In experiments on GaP (F-43m), the highest zone-centre phonon is 364.8 cm⁻¹ (far-infrared ellipsometry). We ran r2SCAN on GaP (gallium monophosphide) (remark: without LO-TO splitting) and found that its highest Γ-point phonon frequency is 360 1/cm. We ran r2SCAN+rVV10 on TiO(IO3)2 (space group Cmc2_1, No. 36) (remark: without LO-TO splitting) and found that its highest Γ-point phonon frequency is 880 1/cm. We ran r2SCAN on Ba4ZrTi3O12 (space group R-3m, No. 166) (remark: has imaginary modes; without LO-TO splitting) and found that its highest Γ-point phonon frequency is 833 1/cm. When CsFe2Se3 (space group Cmcm, No. 63) is calculated with r2SCAN+rVV10 (remark: without LO-TO splitting), the highest Γ-point phonon frequency is 313 1/cm. We ran r2SCAN on ZnBeSe2 (space group Pmc21) (remark: without LO-TO splitting) and found that its highest Γ-point phonon frequency is 518 1/cm. We ran r2SCAN on Sm2ReO5 (space group P4/n, No. 85) (remark: without LO-TO splitting) and found that its highest Γ-point phonon frequency is 779 1/cm. We ran r2SCAN+rVV10 on C2H3K2O5P (space group P2_1/c, No. 14) (remark: without LO-TO splitting) and found that its highest Γ-point phonon frequency is 3088 1/cm. We ran r2SCAN+rVV10 on AgAlSe2 (space group P-4m2) (remark: without LO-TO splitting) and found that its highest Γ-point phonon frequency is 399 1/cm. When GdY3O6 (space group C2, No. 5) is calculated with r2SCAN (remark: without LO-TO splitting), the highest Γ-point phonon frequency is 586 1/cm. When Ti2Ga3 (space group P4/m, No. 83) is calculated with r2SCAN (remark: without LO-TO splitting), the highest Γ-point phonon frequency is 284 1/cm. When SrCaCrNbO6 (space group Pc, No. 7) is calculated with r2SCAN+U (remark: without LO-TO splitting), the highest Γ-point phonon frequency is 814 1/cm. When Magnéli phase Ti6O11 is calculated with r2SCAN+U (remark: has imaginary modes; without LO-TO splitting), the highest Γ-point phonon frequency is 798 1/cm. We ran r2SCAN on Rb3ZnH5 (space group I4/mcm, No. 140) (remark: without LO-TO splitting) and found that its highest Γ-point phonon frequency is 1541 1/cm. We ran r2SCAN on half-Heusler DyPdBi (remark: without LO-TO splitting) and found that its highest Γ-point phonon frequency is 138 1/cm. When Zn2Pt3O8 (space group C2/m, No. 12) is calculated with r2SCAN (remark: without LO-TO splitting), the highest Γ-point phonon frequency is 682 1/cm. When Ca7H12Cl2 (space group P-6, No. 174) is calculated with r2SCAN (remark: without LO-TO splitting), the highest Γ-point phonon frequency is 1163 1/cm. When YCo3O6 (space group C2/m, No. 12) is calculated with r2SCAN+U (remark: without LO-TO splitting), the highest Γ-point phonon frequency is 666 1/cm. We ran r2SCAN on NaGaH3BP2O10 (space group C2/c, No. 15) (remark: has imaginary modes; without LO-TO splitting) and found that its highest Γ-point phonon frequency is 3555 1/cm. We ran r2SCAN on LiPb2B5O10 (space group P2_1/m, No. 11) (remark: without LO-TO splitting) and found that its highest Γ-point phonon frequency is 1421 1/cm. We ran r2SCAN on Ag2HfF7 (space group C2/c, No. 15) (remark: without LO-TO splitting) and found that its highest Γ-point phonon frequency is 539 1/cm. When skutterudite Sn3Ir2Te3 is calculated with r2SCAN+rVV10 (remark: without LO-TO splitting), the highest Γ-point phonon frequency is 230 1/cm. When Gd3NbO7 (space group Cmcm) is calculated with r2SCAN (remark: has imaginary modes; without LO-TO splitting), the highest Γ-point phonon frequency is 832 1/cm. When Mn5Ga6 (space group C2/m, No. 12) is calculated with r2SCAN (remark: without LO-TO splitting), the highest Γ-point phonon frequency is 248 1/cm. We ran r2SCAN+rVV10 on Tl3AsS4 fangite (remark: without LO-TO splitting) and found that its highest Γ-point phonon frequency is 410 1/cm.